Calculated properties

EAM (force field) run on Ni-Fe compound NiFe (space group #166) finished: volume = 11.2 A^3/atom [lab value: NiFe (P4/mmm): volume 11.49 Å³/atom (diffraction)]
HSE06@PBE run on lanthanum yttrium niobium oxide LaYNb2O8 (space group #5) finished: calculated minimum vertical band gap = 5.729 eV
PBE+D3(BJ) run on Hf2CO2 (space group #139) (remark: doubtful) finished: electronic density of states near the Fermi level (within about 0.2 eV) = 0.051 states/eV per atom
DFT (LDA) run on cadmium mercury telluride CdHgTe2 (space group #160) finished: volume = 33.7 A^3/atom
PBE+rVV10L run on Fe-Co-Pt compound Fe2CoPt (space group #25) finished: electronic density of states near the Fermi level (within about 0.4 eV) = 0.727 states/eV per atom, spin polarization near the Fermi level = -51.56 %, maximum local spin moment = 2.869 μ_B
DFT-PBE run on tin silicide SnSi5 (space group #156), +1% biaxial (0001) strain at constant perpendicular cell length finished: mean NN distance = 2.412 angstrom, minimum first-shell distance around Sn = 2.541 angstrom, longest center-to-vertex distance in the Sn coordination polyhedron = 2.629 angstrom
PBE+D3(BJ) run on In2Ga2SSe3 (space group #156), under biaxial strain of +2% in the (0001) plane finished: strain-induced change in total energy = 5.421 meV/atom, mean biaxial stress (tension positive) = 1.666 GPa
MACE-MPA-0 (machine-learned potential) run on barium tin tantalum oxide Ba3SnTa2O9 (space group #164) finished: min. optical phonon freq. at Γ (imag. as negative) = -100.6 1/cm
rigid-ion Morse (force field) run on Mg2SnGeO6 (space group #146) finished: bulk modulus B = 203 GPa
BLYP run on ZrRuN2 (space group R-3m), +2.4% shear strain between [0001] and [1-100] finished: min. optical phonon freq. at Γ (imag. as negative) = -33.93 1/cm
DFT-PBEsol run on RuCoIrPtSi8 (space group #25), under biaxial strain of +1.2% in the (001) plane finished: volume = 14.6 A^3/atom
WC run on α-HFeO2, under biaxial strain of +1% in the (010) plane finished: magnetization M = 0.00 μB/atom